Calculated properties

We ran r2SCAN on RbOsF$_6$ [R$\bar{3}$, rhombohedral] and found that its average volume per atom is 15.9 Å3/atom.

When HfNi$_2$Si$_2$ [I4/mmm, tetragonal] is calculated with PBEsol+DMFT, the largest screened d-shell local moment in the paramagnetic phase is 0.053 Bohr magnetons, the instantaneous d-shell moment (maximum over sites) is 0.963 Bohr magnetons and the mass enhancement factor is 1.135.

We ran HSE12 on Sc3Ru2Cu [P4/mmm] (on the lattice of Ti3Ru2Cu) and found that its electronic DOS in a window of about ±0.2 eV centered on the Fermi energy is 0.432 states/eV per atom.

When ZrZnPb$_2$ [P4/mmm, tetragonal] (at a pressure of 1.5 GPa) is calculated with HSE12s+SOC (remark: doubtful), the mean carrier speed at the Fermi energy is 6.153 10⁵ m/s.

We ran r2SCAN on scandium aluminate [P2$_1$/m, monoclinic] ((100) in-plane biaxial strain of -3%) and found that its average volume per atom is 11.5 Å3/atom. Experimentally, unstrained ScAlO3 (Pnma) has a volume of 9.30 Å³/atom (293 K, diffraction).

We ran PBEsol on RbNaAsH [P3m1, trigonal] and found that its C13 is 5.29 GPa, its C33 is 22.86 GPa, its C44 is 6.32 GPa, its Poisson's ratio (Voigt–Reuss–Hill average) is 0.250, its polycrystalline P-wave velocity is 3.111 km s⁻¹ and its transverse acoustic velocity v$_T$ in polycrystalline form is 1.797 km s⁻¹.

We ran PET-MAD-S 1.6 (machine-learned potential) on CdAlPSe [R3m, rhombohedral] and found that its shear modulus (VRH average) is 29.52 GPa, its E$_{Hill}$ is 76.92 GPa, its C11 is 106.8 GPa, its C12 is 41.22 GPa, its C13 is 39.88 GPa and its C33 is 131.7 GPa.

We ran evGW0@r²SCAN on ordered In$_{0.25}$Ga$_{0.25}$Al$_{0.5}$N [I$\bar{4}$2m, tetragonal] ((001) in-plane biaxial strain of -2.4%) and found that its theoretical direct gap E$_g$,dir is 3.462 eV.

We ran rev-vdW-DF2 on ordered PbS$_{0.2}$Se$_{0.4}$Te$_{0.4}$ [I4mm, tetragonal] and found that its theoretical direct gap E$_g$,dir is 0.400 eV.

When TaNiTi$_2$ [P4/mmm, tetragonal] is calculated with PET-OMat-S (machine-learned potential), the ΔE$_f$ is -0.19 eV per atom.

We ran HSE06 on Fe$_2$CuAl$_3$ [P4/mmm, tetragonal] (remark: doubtful: it includes the strain energy of another functional's geometry) and found that its ΔE$_f$ is 0.01 eV per atom.

We ran MACE-MPA-0 (machine-learned potential) on V$_2$CrFe [Fm$\bar{3}$m, cubic] and found that its lowest q = 0 optical phonon frequency ν$_{opt}$ (minus sign if imaginary) is 253.6 cm⁻¹.

When SrBaBr2 [R-3m] is calculated with HSE06, the average volume per atom is 48.0 Å3/atom.

We ran PBEsol on LiTaIrAl [F-43m] and found that its incompressibility is 192 GPa.

When tetragonal Ni2RuFeY4 [I4/mmm] is calculated with PBEsol, the average volume per atom is 18.4 Å3/atom.

When Ti$_2$CrN [R$\bar{3}$m, rhombohedral] is calculated with r2SCAN, the average volume per atom is 12.7 Å3/atom.